Simulation summary

crystal  space group  functional  result  lab value
Bi2NiSr3O9  P-3m1  MACE-MPA-0 (machine-learned potential)  lowest q = 0 optical phonon frequency ν_opt (minus sign if imaginary) -159.3 cm-1  -
C4H9NO4S  Pc  MACE-MPA-0+D3(BJ) (machine-learned potential)  V/N 9.7 A^3/atom  volume = 9.66 Å³/atom (133 K, diffraction)
NbCuCo  P63/mmc  r2SCAN  near-Fermi-level density of states (DOS, window half-width ≈ 0.2 eV) 0.675 states/eV per atom  -
MoTaSi2C4  P3m1  r2SCAN+SOC  calculated energy gap 0.00 eV  -